Simulation summary

We ran r2SCAN on Mn4Co3Al (Im-3m) and found that its net magnetic moment is 2.02 μB per atom.
When Fe2ScO6 (No. 162) is calculated with PBE, the largest atomic moment is 1.75 μB, the magnetisation is 0.00 T and the lead of parallel spins over the best other order is -24.4 meV per magnetic atom.
We ran r2SCAN on Li4Mn4NiAs4 (No. 99) and found that its density is 4.61 g/cm³, its energy above competing phases is 108 meV/atom, its cohesive energy is 3.28 eV/atom and its states at Fermi level is 0.16 per eV per atom.
When PbSeO3 (lead selenite) (No. 40) is calculated with PBE, the volume is 16.9 Å³ per atom. Measurements on PbSeO3 (P21/m) find a volume of 15.93 Å³/atom (diffraction).
We ran r2SCAN on Tc3Os (No. 194) and found that its volume is 14.1 Å³ per atom.
When TiRuO4 (No. 60) is calculated with r²SCAN+U, the net magnetic moment is 0.00 μB per atom.
When MgCdTe2 (I-42d) is calculated with PBE, the computed band gap is 1.45 eV.
When Mg2Mn3Ni8Sn3 (No. 221) is calculated with r2SCAN, the volume is 13.6 Å³ per atom.
We ran HSE06 on LaIrH6 (No. 166) and found that its computed band gap is 3.30 eV.
When LiAsO3 (lithium metaarsenate) (No. 15) is calculated with HSE06, the computed least direct gap is 5.46 eV.
When Ba2TaMoO6 (No. 123) is calculated with r2SCAN, the volume is 13.7 Å³ per atom.
We ran PBE on ThPd3 (No. 221) and found that its volume is 18.8 Å³ per atom.
When InHf2NbO8 (No. 1) is calculated with r²SCANh, the computed band gap is 4.55 eV.
We ran r2SCAN on Ba2CrPaO6 (No. 127) and found that its volume is 14.7 Å³ per atom.
When Nb5C4S (R-3m) is calculated with PBE, the net magnetic moment is 0.00 μB per atom.
We ran r2SCAN on Ra2HfO4 (No. 139) and found that its formation energy is -3.30 eV per atom.
When Mn3Fe2Ta2O12 (No. 1) is calculated with r2SCAN, the volume is 11.2 Å³ per atom.
When Li2CrO3 (C2/m) is calculated with r²SCAN+U, the density is 3.69 g/cm³ and the energy above competing phases is 93 meV/atom.
When UAsP (No. 129) is calculated with r²SCAN+rVV10, the formation energy is -0.95 eV per atom.
When TaPO2N2 (No. 109) is calculated with a learned potential, quasi-harmonic to first order, on a structure that the potential relaxed and DFT didn't, the mean linear thermal expansion at 300 K by a learned potential is 3.0 10⁻⁶/K, the mean linear thermal expansion from 300 to 1000 K by a learned potential is 4.1 10⁻⁶/K, the mean Grüneisen parameter at 300 K by a learned potential is 0.87, the thermal pressure coefficient at 300 K by a learned potential is 2.22 MPa/K, the thermal expansion along a at 300 K by a learned potential is 3.0 10⁻⁶/K and the thermal expansion along b at 300 K by a learned potential is 3.0 10⁻⁶/K.
We ran r2SCAN on Rh2Au6Ga3 (Immm) (no spin) and found that its volume is 16.3 Å³ per atom.
When TlSbO2 (No. 15) is calculated with r²SCAN+rVV10, the formation energy is -1.21 eV per atom.
When K3NCl6 (C2/m) (start: HSE06) is calculated with G0W0@HSE06, the least direct gap by G0W0 from HSE06 is 5.87 eV and the excess of the least direct gap over the band gap by G0W0 from HSE06 is 0.00 eV.
When Au2AgIn (No. 59) is calculated with r2SCAN, the bulk modulus is 111 GPa.
When CdMn2OSe2 (No. 119) is calculated with r²SCAN+rVV10, the largest altermagnetic splitting is 0.75 eV, the mean altermagnetic splitting is 0.283 eV and the lead of the best altermagnetic order over the best other is 2.3 meV per magnetic atom.
We ran r2SCAN on Lu2CdS4 (No. 227) and found that its density is 5.80 g/cm³, its energy above competing phases is -23 meV/atom and its cohesive energy is 4.99 eV/atom. In experiments on Lu2CdS4 (Fd-3m), the density is 5.91 g/cm³ (spinel, X-ray density).
We ran PBE on PdO2 (palladium dioxide) (No. 58) and found that its volume is 10.8 Å³ per atom.
When Pa2VN3 (No. 71) is calculated with r2SCAN, the volume is 13.4 Å³ per atom.
When Fe2PtGe (No. 216) is calculated with r2SCAN, the net magnetic moment is 1.42 μB per atom.
We ran PBE on YbCuBi (No. 186) and found that its computed band gap is 0.00 eV.
When GdMg4Pd3Ag2 (No. 10) is calculated with r2SCAN, the largest atomic moment is 7.07 μB, the magnetisation is 0.00 T and the size of the spin polarisation at Fermi level is 0.0 %.
When Na4TeO5 (No. 2) is calculated with r2SCAN, the density is 4.10 g/cm³, the energy above competing phases is -82 meV/atom and the cohesive energy is 3.78 eV/atom.